Calculated properties

Calculations on a 2D slab of Bi<sub>2</sub>Se<sub>2</sub>Te (+2% biaxial strain in its plane) with r2SCAN meta-GGA yield a lowest zone-centre optic mode frequency (negative when imaginary) of 38.23 1/cm. With MACE-MPA-0 (machine-learned potential), we obtain for Ge<sub>2</sub>MoSi<sub>4</sub>W<sub>2</sub> in Cm a lowest zone-centre optic mode frequency (negative when imaginary) of 109.6 1/cm. Calculations on FeMnNiPt in Cmmm with PET-OMat-S (machine-learned potential) yield a lowest zone-centre optic mode frequency (negative when imaginary) of 75.41 1/cm. Calculations on Co<sub>5</sub>Pd<sub>3</sub> in Pm with MEAM (force field) yield a lowest zone-centre optic mode frequency (negative when imaginary) of 97.41 1/cm. With rigid-ion Morse (force field), we obtain for rock-salt OZn in Fm-3m (-1% uniaxial strain along [110]) a lowest zone-centre optic mode frequency (negative when imaginary) of 318.4 1/cm. With r2SCAN+D3(BJ), we obtain for Ga3PAsSb in Imm2 a lowest zone-centre optic mode frequency (negative when imaginary) of 22.78 1/cm. Calculations on chalcopyrite ZnGeAs2 in I-42d with r2SCAN meta-GGA yield a lowest zone-centre optic mode frequency (negative when imaginary) of 75.48 1/cm. With PET-OMat-S (machine-learned potential), we obtain for Ge<sub>7</sub>Si<sub>5</sub> in C2 a lowest zone-centre optic mode frequency (negative when imaginary) of 74.16 1/cm. With DFT (PBE), we obtain for Au<sub>2</sub>KLiS<sub>2</sub> in Amm2 (+0.8% biaxial strain in the (001) plane) a lowest zone-centre optic mode frequency (negative when imaginary) of -184.6 1/cm. Calculations on In<sub>4</sub>N<sub>7</sub>Y<sub>3</sub> in C2/m with PET-OMat-S (machine-learned potential) yield a lowest zone-centre optic mode frequency (negative when imaginary) of 94.14 1/cm. With AM05, we obtain for zinc-blende InAs in F-43m (+3% biaxial strain in the (110) plane, other dimensions held) a lowest zone-centre optic mode frequency (negative when imaginary) of 193.4 1/cm. Calculations on Sn3TeSSe4 in Cm with PET-OMat-S (machine-learned potential) (remark: doubtful: it relaxed to a cell whose proportions differ from the given one's by over 8%) yield a lowest zone-centre optic mode frequency (negative when imaginary) of 50.98 1/cm. Calculations on 4H-SiC in P63mc (at 3 GPa) with DFT (PBEsol) yield a lowest zone-centre optic mode frequency (negative when imaginary) of 188.6 1/cm and an orientationally averaged electronic relative permittivity ε<sub>r</sub>,∞ of 7.122. When SiC (4-layer polytype, P63mc) at ambient pressure is measured, the electronic permittivity is 6.78 (along c, fit to measured refractive indices). Calculations on O<sub>4</sub>PTa in Cmmm with MACE-MPA-0 (machine-learned potential) yield a lowest zone-centre optic mode frequency (negative when imaginary) of -287.0 1/cm. With MACE-MPA-0 (machine-learned potential), we obtain for Hf<sub>2</sub>MnNi in P4/mmm a lowest zone-centre optic mode frequency (negative when imaginary) of 72.22 1/cm. With SevenNet-l3i5 (machine-learned potential), we obtain for AlO<sub>6</sub>Sc<sub>3</sub> in R3 a lowest zone-centre optic mode frequency (negative when imaginary) of 199.0 1/cm. Calculations on MgNSbSi in P3m1 (-2% uniaxial strain along [0001]) with DFT (PBEsol) yield a lowest zone-centre optic mode frequency (negative when imaginary) of 113.7 1/cm. Calculations on β′-NbRu (-0.5% uniaxial strain along [110]) with SevenNet-0 (machine-learned potential) yield a lowest zone-centre optic mode frequency (negative when imaginary) of -41.57 1/cm. With MACE-MPA-0 (machine-learned potential), we obtain for AuCrC2O6 in R-3 (remark: doubtful: it relaxed to a cell whose proportions differ from the given one's by over 8%) a lowest zone-centre optic mode frequency (negative when imaginary) of 46.65 1/cm. With PET-OMAD-S (machine-learned potential), we obtain for TaW in Cmmm (-1.5% uniaxial strain along [100]) a lowest zone-centre optic mode frequency (negative when imaginary) of 126.1 1/cm. With PET-OMat-S (machine-learned potential), we obtain for a 2D slab of CdSSeSn (+1.6% biaxial strain in its plane) a lowest zone-centre optic mode frequency (negative when imaginary) of 65.32 1/cm. Calculations on omega-Ta with PET-OMat-S (machine-learned potential) yield a lowest zone-centre optic mode frequency (negative when imaginary) of -102.7 1/cm. With DFT (PBE), we obtain for AlBN<sub>2</sub> in P3m1 (-3% biaxial strain in the (0001) plane) a lowest zone-centre optic mode frequency (negative when imaginary) of 148.3 1/cm and an orientationally averaged electronic relative permittivity ε<sub>r</sub>,∞ of 4.829. Calculations on GeSi<sub>2</sub>Sn in R3m (+0.8% uniaxial strain along [1-100]) with DFT (PBEsol) yield a lowest zone-centre optic mode frequency (negative when imaginary) of 58.35 1/cm.